First-principles data

cubic La₂Ni₂O₇ [Fd-3m, cubic] by r²SCAN+rVV10 -> calculated E_g (direct) 0.663 eV
triclinic C₁₆H₂Br₂F₁₀N₄ [P-1, triclinic] by vdW-DF2 -> calculated E_g (direct) 1.911 eV
trigonal ordered Al₀.₅Ga₀.₅N [P3m1, trigonal], uniaxially strained by +2.4% along [11-20] by GLLB-SC -> calculated E_g (direct) 3.841 eV
monoclinic C₅FeO₅ [C2/c, monoclinic], pressure: 3 GPa by HLE17 -> calculated E_g (direct) 3.489 eV
monoclinic ordered Pb₂CdSe₁.₅Te₁.₅ [Cm, monoclinic] by HSE06 -> calculated E_g (direct) 1.220 eV
monoclinic ordered NaAl₀.₅Ga₀.₅Te₂ [Pc, monoclinic], fixed Cu₂AlGaTe₄ cell by GAM -> calculated E_g (direct) 1.483 eV
orthorhombic Pb₂MgSe₃ [Immm, orthorhombic] by M08-SO -> calculated E_g (direct) 3.296 eV
monoclinic C₆H₅ClN₂O₂ [Pc, monoclinic], pressure: 0.5 GPa by mTASK -> calculated E_g (direct) 2.165 eV
trigonal Hg₂Cd₄S₃Se₃ [P3m1, trigonal], pressure: 3 GPa by SCAN0 -> calculated E_g (direct) 1.830 eV
Al4Se4TeS [Pmm2], +1.5% biaxial strain in the (100) plane by evGW@r²SCAN -> calculated E_g (direct) 4.257 eV
In2GeF4 [I4/mmm] by evGW0@r²SCAN -> calculated E_g (direct) 3.111 eV, median optical excitation energy 5.234 eV
tetragonal Zn₂SiO₄ [I-42d, tetragonal] by HLE17 -> calculated E_g (direct) 4.166 eV [observed: Zn2SiO4 (willemite, R-3): band gap = 5.4 eV]
orthorhombic Cu₂TiSe₂Te [Imm2, orthorhombic], -1.5% (001) biaxial strain by mBJ -> calculated E_g (direct) 0.723 eV
monoclinic C₅FeS₅ [C2/c, monoclinic] by TPSSh -> calculated E_g (direct) 2.808 eV
cubic Ne [Im-3m, cubic] by rVV10 -> calculated E_g (direct) 11.74 eV [observed: Ne (Fm-3m): optical gap = 17.36 eV (n=1 exciton in VUV absorption)]
Hf2TiSiO8 [P2/m] by SCAN0 -> calculated E_g (direct) 4.903 eV
YScH2ClI3 [P3m1] by r²SCAN+D3(BJ) -> calculated E_g (direct) 2.368 eV
orthorhombic MgHg₂Zn₃Te₆ [Pmm2, orthorhombic], pressure: 2 GPa by PBEsol -> calculated E_g (direct) 0.625 eV
monoclinic TlAsP₂O₆ [P2₁, monoclinic] by PBEsol -> calculated E_g (direct) 3.678 eV
monoclinic Hg₃Bi₂S₂Cl₈ [C2/m, monoclinic] by HSE06@PBE -> calculated E_g (direct) 4.124 eV [observed: band gap = 3.26 eV (optical measurement)]
monoclinic SrTeO₃ [P2₁/c, monoclinic] by HSE06 -> calculated E_g (direct) 5.116 eV
hexagonal CsCdCO₃H [P-6m2, hexagonal] by r²SCAN -> calculated E_g (direct) 1.193 eV
orthorhombic SiH₂ClI [Pna2₁, orthorhombic] by HSE06+D3 -> calculated E_g (direct) 5.350 eV
zircon-type ScVO₄, +3% (110) biaxial strain by TASK -> calculated E_g (direct) 3.401 eV [observed: unstrained ScVO4 (I41/amd): optical gap = 3.49 eV (77 K, lowest band of the luminescence excitation spectrum)]
monoclinic ordered SnSe₀.₂₅S₀.₇₅ [Pm, monoclinic] by HSE06 -> calculated E_g (direct) 0.931 eV [observed: SnSe0.25S0.75 (alloy, orthorhombic, Pnma): smallest direct gap = 1.2 eV (film, UV-Vis transmission)]
monoclinic La₃Al₁₅Zr₅O₃₇ [Cc, monoclinic] by HSE06 (remark: doubtful: the cells may differ in a second way, such as a distortion that only some of them made, so their differences needn't come from the stated change) -> calculated E_g (direct) 5.478 eV
HgSe [P3221], +1.6% uniaxial strain along [1-100] by DD-r²SCANH -> calculated E_g (direct) 2.210 eV [observed: unstrained HgSe (F-43m): band gap = 0.0 eV (zero-gap material)]
Ge2SnSiO8 [Pmmm] by HSE06 -> calculated E_g (direct) 3.564 eV
YbIn2O4 [C2/m] by r²SCAN (remark: 4f levels left out) -> calculated E_g (direct) 1.003 eV
rhombohedral Y₂AsPO₆ [R3m, rhombohedral], fixed Sc₂AsPO₆ cell by DD-RSH-CAM -> calculated E_g (direct) 6.419 eV
Cs4Mg2Cd2Sb3As [Fmm2], at 2 GPa by HSE06 -> calculated E_g (direct) 0.984 eV
Si2CO6 [C2] by GW (G₀W₀@PBEsol) -> calculated E_g (direct) 9.338 eV